[revPBE+D3] Tl2Ba2CaCu2O8 [I4/mmm]: spin moment of Cu = 0.00 μB
[DFT-PBE] Rb2CuCl4 [Cmce]: spin moment of Cu = 0.52 μB
[rev-vdW-DF2] CuSO4·5H2O [P-1]: spin moment of Cu = 0.69 μB
[PBE0] Ca2CuO3 [Immm]: spin moment of Cu = 0.65 μB [experiment: ordered moment 0.1 μB (for Cu, approximate value)]
[BLYP] BaDy2CuO5 [Pnma] (remark: 4f moments left out): spin moment of Cu = 0.53 μB
[r2SCANh] perovskite KCuF3 [I4/mcm]: spin moment of Cu = 0.79 μB [experiment: ordered moment 0.48 μB (polytype a, for Cu)]
[BLYP] trippkeite CuAs2O4 (remark: it relaxed far from the starting structure): spin moment of Cu = 0.58 μB
[rVV10] chalcocyanite (CuSO4): spin moment of Cu = 0.58 μB [experiment: ordered moment 0.8 μB (CuSO4 type, for Cu, neutron diffraction)]
[r2SCAN0] dolerophanite (Cu2O(SO4)): spin moment of Cu = 0.79 μB [experiment: ordered moment 0.86 μB (monoclinic dolerophanite, for Cu, 1.5 K, neutron powder diffraction)]
[HSEsol] Ba2Cu3O4Cl2 [I4/mmm]: spin moment of Cu = 0.71 μB [experiment: ordered moment 0.61 μB (for Cu, 5 K, neutron powder diffraction)]
[vdW-DF3-opt2] Cu4O3 [I41/amd]: spin moment of Cu = 0.39 μB [experiment: ordered moment 0.46 μB (for Cu, on Cu²⁺, the only magnetic site, by neutron diffraction, on a natural single crystal)]
[MS2] Ba2CuTeO6 [C2/m]: spin moment of Cu = 0.67 μB
[revTPSS] tolbachite (CuCl2) (remark: it relaxed far from the starting structure): spin moment of Cu = 0.53 μB [experiment: ordered moment 0.5 μB (for Cu, at 2 K, by neutron diffraction, on a powder)]
[RPBE] CuHg(SeO3)2 [P21/c] (remark: it relaxed far from the starting structure): spin moment of Cu = 0.58 μB
[r2SCAN0] CuV2S4 [Fd-3m]: spin moment of Cu = 0.53 μB, spin moment of V = 1.75 μB
[vdW-DF3-opt2] CuAl2O4 [Fd-3m]: spin moment of Cu = 0.61 μB
[r2SCAN+D4] BaNd2CuO5 [P4/mbm] (remark: 4f moments left out): spin moment of Cu = 0.61 μB
[MS2] dioptase (CuSiO3·H2O): spin moment of Cu = 0.72 μB
[DFT-PBE] monoclinic CuO: spin moment of Cu = 0.00 μB [experiment: ordered moment 0.68 μB (for Cu, roughly, at a low temperature)]